First-principles data

Formula, Space group, System, Theory, Result, measured
Ti₂LaKO₆, "Amm2, #38", input geometry with Cm symmetry, PBEsol, "min. optical phonon freq. at Γ (imag. as negative) 34.63 1/cm; orientationally averaged electronic relative permittivity εr,∞ 6.461; long-wavelength index of refraction (isotropic average) 2.542", -
CrMnP₂, "P6₃/mmc, #194", -, r2SCAN, calculated E_gap 0.00 eV, -
ZnCdNa₂F₆, "Fm3̄m, #225", -, MN12-SX, calculated E_gap 4.57 eV, -
PbTa7O9, P4/mmm, -, rSCAN, DOS within ~0.4 eV of EF 0.208 states/eV per atom, -
ZnPtRhTi, "I4̄m2, #119", -, HSE06, calculated E_gap 0.00 eV, -
Hf3TiTa4Si4, Amm2, -1% uniaxial strain along [010], LDA, DOS within ~0.4 eV of EF 0.512 states/eV per atom, -
Rb2TiBr4I2, C2/m, -, PBEsol, formation energy -1.53 eV atom⁻¹, -
ZnNi₃, "I4/mmm, #139", -, PBEsol, cell parameter a 3.538 Å; c-axis lattice parameter 13.94 Å; density 9.195 g/cm3; ⟨dNN⟩ 2.478 Å, -
Al₄Cu₂Rh, "Cmmm, #65", -, rSCAN, DOS within ~0.2 eV of EF 0.229 states/eV per atom, -
AuI, Cmcm, -, PET-OMat-S+D3(BJ) (machine-learned potential), mean atomic volume 32.8 Å3/atom, AuI (P42/ncm): volume = 32.48 Å³/atom (diffraction)
Na3AlF6, I4/mmm, at 5 GPa, MACE-MPA-0 (machine-learned potential), mean atomic volume 13.5 Å3/atom, Na3AlF6 (P21/c) at ambient pressure: volume = 11.72 Å³/atom (diffraction)
TaW3Te8, P-6m2, -, N12, calculated E_gap 0.00 eV, -